Computed values

* MnPt2Se6 (space group C2/m), antiferromagnetic order between adjacent (110) planes: r2SCAN+rVV10 largest local magnetic moment (spin contribution) 3.337 Bohr magnetons, E − E_FM (FM-initialized reference) 43.56 meV per Mn atom
* BaPbTa2O6 (space group P4/mmm), ε_biax = +1% in the (001) plane: MS2 theoretical electronic band gap 0.00 eV
* aluminium antimonide (AlSb) (space group R-3m), under 2 GPa: DFT-PBEsol atomic volume 21.6 A^3/atom [experiment: AlSb (F-43m) at ambient pressure: volume 28.86 Å³/atom (diffraction)]
* In5GaAs2Sb4 (space group Pm), ε_[010] = +0.5%, uniaxial: DFT (r2SCAN) atomic volume 25.8 A^3/atom
* cadmium tin diarsenide (CdSnAs2) (space group Amm2): DFT-PBEsol atomic volume 28.3 A^3/atom
* HfZrTi2Se2Te6 (space group Pm): sX-LDA theoretical electronic band gap 0.00 eV
* B2 AlY: PET-MAD-S 1.6 (machine-learned potential) K_0 60 GPa
* Rb3NbSe3Te (space group Cmc2_1), Cm atomic arrangement with 40% mixed pairs: DFT (LDA) (remark: doubtful: it includes the strain energy of another functional's geometry) relative energy vs. R3m ordering 1.351 meV atom⁻¹
* ordered Mg0.25Hg0.75S0.5Se0.5 (space group R3m): PBEsol+D3(BJ) (remark: without LO-TO splitting) top zone-centre optical mode 330 cm-1
* TiW2Al6 (space group C222): hybrid DFT (HSE06) theoretical electronic band gap 0.00 eV
* AlB2-type TaB2 (space group P6/mmm), -0.5% uniaxial strain along [0001]: DFT-PBEsol atomic volume 9.0 A^3/atom [experiment: unstrained TaB2 (P6/mmm): volume 8.98 Å³/atom (diffraction)]
* Hf4SnSe6Te4 (space group P3m1): r2SCAN+rVV10 density of states N(E) averaged over approximately E_F ± 0.4 eV 0.153 states/eV per atom
* FeCo8 (space group I4/mmm), ε_[100] = -1.6%, uniaxial: MEAM (force field) strain energy per atom 2.244 meV atom⁻¹, uniaxial stress σ (positive in tension) -4.101 GPa
* In7N3Sb2As2 (space group P1): SevenNet-l3i5 (machine-learned potential) shear modulus (VRH average) 17.02 GPa, VRH Young's modulus 45.99 GPa, VRH Poisson's ratio 0.351, aggregate compressional wave velocity V_P 3.501 km/s, transverse elastic wave velocity in the polycrystal 1.677 km/s, elastic Debye temperature θ_D 193.9 K
* ZrPt2Se6 (space group C2/m), ε_biax = +2.4% in the (001) plane: HSE06+D3 lattice parameter a 14.38 Å, lattice constant b 3.810 Å, unit-cell parameter c 7.952 Å, ρ 7.562 g cm⁻³, mean nearest-neighbour distance 2.526 Å, shortest Pt–X distance (X in the first shell) 2.462 Å
* TaW6 (space group C2/m): GFN1-xTB (tight binding) lowest ω_opt(Γ) (< 0 if imaginary) 89.82 cm-1